First-principles data

## Na4IrO4 (space group I4/m)
revPBE results
net magnetic moment μ: 0.3 μB/atom

## AgCrZrSe4 (space group P2/m)
HSEsol results
largest atomic spin magnetic moment: 3.237 μB

## AuI2Cl (space group Cmcm), at 1.5 GPa
PET-OMAD-S (machine-learned potential) results
atomic volume: 28 Å³/atom

## B2 MgY (space group Pm-3m)
DFT-PBEsol results
lattice constant a: 3.757 Å
crystallographic density Dx: 3.545 g/cm³
⟨dNN⟩: 3.254 Å
experiment: a = 3.796 Å (experiment quoted from Pearson's Handbook)

## ordered Zr0.25Hf0.75Si (space group Pm), biaxial ε∥ = +2.4%, (001) plane
DFT-r2SCAN results
density of states within about 0.2 eV of the Fermi energy: 0.225 states/eV per atom

## HfTiVN3 (space group P3m1), (10-10)-plane biaxial strain: +1.6%, cell clamped out of plane
DFT-r2SCAN results
density of states within about 0.2 eV of the Fermi energy: 0.499 states/eV per atom
average in-plane normal stress (+ tensile, − compressive): 10.07 GPa

## MnFePtPd5 (space group Pmmm)
LAK results
remark: doubtful: it includes the strain energy of another functional's geometry
heat of formation: -0.3 eV per atom

## SnGe5N8 (space group Pm), +2.4% biaxial strain in the (001) plane
DFT-PBEsol results
atomic volume: 13 Å³/atom

## ordered Ta0.5Nb0.5N (space group Imm2)
SevenNet-l3i5 (machine-learned potential) results
energy relative to the P-6m2 ordering with 25% unlike pairs: -2.668 meV per atom

## HfCrN2 (space group P4/mmm)
DFT-PBE results
net magnetic moment μ: 0.7 μB/atom

## MoSTe (space group F-43m)
DFT-PBEsol results
atomic volume: 22 Å³/atom

## Rb2AgPO4 (space group P21/m), at 6 GPa
DFT-PBEsol results
longest P bond length in the first coordination shell: 1.561 Å
relative volume change: -9.545 %

## WMo2Si6 (space group C222), +1.5% biaxial strain in the (010) plane, other dimensions held
DFT-PBEsol results
⟨dNN⟩: 2.584 Å
smallest first-neighbour distance of tungsten: 2.607 Å
longest W bond length in the first coordination shell: 2.667 Å

## ordered Hg0.5Zn0.5Te (space group P3m1), P3m1 configuration, 17% heteroatomic pairs
Stillinger-Weber (force field) results
atomic volume: 31 Å³/atom

## SnSiC2 (space group P3m1), -3% uniaxial strain along [0001]
DFT-PBEsol results
effective mass of electrons: 0.39 m_e

## Pb3SO6 (space group Cmcm)
DFT-r2SCAN results
calculated band gap: 3.1 eV

## IrPt2NiSi4 (space group Pm)
DFT-PBEsol results
heat of formation: -0.7 eV per atom

## ZrB12 (space group Fm-3m)
RPBE results
remark: doubtful: it includes the strain energy of another functional's geometry
heat of formation: -0.2 eV per atom

## Cd6SSe2Te3 (space group P3m1)
PET-OMat-S (machine-learned potential) results
Hill shear modulus: 13.96 GPa
Young's modulus E in the Hill approximation: 37.51 GPa
c11: 62.51 GPa
c12: 30.03 GPa
c13: 26.60 GPa
c33: 68.41 GPa

## ordered WSe1.5S0.5, ultrathin sheet
HSE06@PBE results
calculated smallest direct gap: 2.198 eV

## YCrO3 (space group Pnma)
DFT-HSE06 results
remark: not the ground state
largest atomic spin magnetic moment: 2.854 μB
experiment: ordered moment 3 μB (orthorhombic perovskite, for Cr, neutron diffraction)

## SnWO5 (space group I4mm), at 3 GPa
DFT-PBE results
lattice constant a: 5.309 Å
cell length c: 9.151 Å
crystallographic density Dx: 4.925 g/cm³
⟨dNN⟩: 1.855 Å

## TiTaCoAl5 (space group P4/mmm)
SevenNet-l3i5 (machine-learned potential) results
c44: 41.16 GPa
VRH Poisson's ratio: 0.399
longitudinal sound velocity vl (polycrystalline): 5.274 km/s
S-wave velocity of the polycrystalline material: 2.159 km/s
Debye temperature from elastic constants: 293.7 K

## MgGeO2 (space group Cm)
rev-vdW-DF2 results
effective mass of electrons: 0.84 m_e